DFT results

- Cu3AgTiTe4 in I222, -2.4% biaxial strain in the (001) plane, other dimensions held: DFT (r2SCAN) mean distance to the nearest neighbour 2.559 Å, shortest distance from Ti to its first shell of neighbours 2.661 Å, longest distance from Ti to its first shell of neighbours 3.043 Å
- TaRuCu2 in Pmmn: DFT (r2SCAN) volume 13.6 Å³/atom
- C4H10 in P2_1/c, -3.6% biaxial strain in the (001) plane, other dimensions held: r2SCAN+D3(BJ) energy relative to the unstrained cell 1.715 meV/atom, mean in-plane stress, positive in tension -1.187 GPa
- Ba2Sr2Se3Te in I4/mmm, at 4 GPa: hybrid DFT (HSE06) change in volume -8.388 %
- LaPd4Ag in F-43m: PET-OMat-S (machine-learned potential) energy of formation -0.56 eV/atom
- Y4Rh3Pt in P4/mmm: PBEsol+SOC theoretical band gap 0.00 eV
- C10H6Ga2F4N4 in C2/m, -1.5% uniaxial strain along [001]: r2SCAN+D3(BJ) longest distance from F to its first shell of neighbours 1.761 Å
- LaNi in Cmcm: hybrid DFT (HSE06) density of states within about 0.2 eV of the Fermi level 0.662 states/eV per atom, mean Fermi velocity 4.571 10⁵ m/s
- RuMn in P4/mmm: DFT (PBEsol) density of states within about 0.4 eV of the Fermi level 1.143 states/eV per atom, shear modulus (Hill average) 163.4 GPa, Young's modulus (Hill average) 406.2 GPa, largest spin moment on one atom 1.634 μB, Poisson's ratio (Hill average) 0.243, longitudinal speed of sound in a polycrystal 6.737 km/s
- ZrMnRhGe in F-43m: PET-OMat-S+D3(BJ) (machine-learned potential) (remark: without LO-TO splitting) top optical phonon 236 cm-1
- Fe3Co2Ni7 in C2, +2% biaxial strain in the (001) plane: PBEsol+SOC net moment 1.32 μB/atom
- CuAgSbO3 in Pc, at 2.5 GPa: r2SCAN+D3(BJ) mean electron mass 1.93 m_e
- layered perovskite Sr2MoO4 in I4/mmm, +1% uniaxial strain along [001]: DFT (r2SCAN) theoretical band gap 0.00 eV; vs expt.: unstrained Sr2MoO4 (I4/mmm): band gap = 0 eV (a metal, no gap)
- HfTiC in P4/nmm: PET-MAD-S 1.6 (machine-learned potential) lowest optical phonon at the zone centre (negative if imaginary) 142.1 cm⁻¹
- LuCuO2 in R-3m: DFT (PBEsol) shear modulus (Hill average) 37.00 GPa, Young's modulus (Hill average) 101.6 GPa, elastic constant C11 195.3 GPa, elastic constant C12 67.24 GPa, elastic constant C13 102.3 GPa
- Co6Ga5Al in Cmmm: DFT (r2SCAN) lattice constant a 4.016 Å, lattice constant b 12.05 Å, lattice constant c 5.680 Å, density 8.807 g/cm³, mean distance to the nearest neighbour 2.454 Å
- RbLiMoO4 in P6_3: PET-OMat-S (machine-learned potential) volume 18.8 Å³/atom
- Au2TeBr6 in R-3: rev-vdW-DF2 lowest optical phonon at the zone centre (negative if imaginary) 27.20 cm⁻¹
- Pd6InGe in Fmmm: DFT (PBEsol) density of states within about 0.2 eV of the Fermi level 0.471 states/eV per atom
- Rb2TiClBr5 in I4mm: hybrid DFT (HSE06) onset of strong absorption (10 per μm) 3.126 eV, reflectance at 589 nm 11.52 %, refractive index at 589 nm 2.027, extinction coefficient at 589 nm 0.000, refractive index at 193 nm 2.025, extinction coefficient at 193 nm 0.350
- W4Ag in I4/m: EAM (force field) bulk modulus 254 GPa
- normal spinel MgAl2O4, -1.5% uniaxial strain along [111]: r2SCAN-L reflectance at 589 nm 6.946 %, refractive index at 589 nm 1.716, extinction coefficient at 589 nm 0.000, refractive index at 193 nm 1.967, extinction coefficient at 193 nm 0.150; vs expt.: unstrained MgAl2O4 (spinel, Fd-3m): refractive index = 1.72 (visible light)
- Zr2S in P6_3/mmc, at 10 GPa: DFT (r2SCAN) density of states within about 0.2 eV of the Fermi level 0.376 states/eV per atom
- TiTaW4 in F-43m: SevenNet-0 (machine-learned potential) shear modulus (Hill average) 53.61 GPa, Young's modulus (Hill average) 149.2 GPa, elastic constant C11 279.0 GPa, elastic constant C12 204.4 GPa, elastic constant C44 68.37 GPa, Poisson's ratio (Hill average) 0.392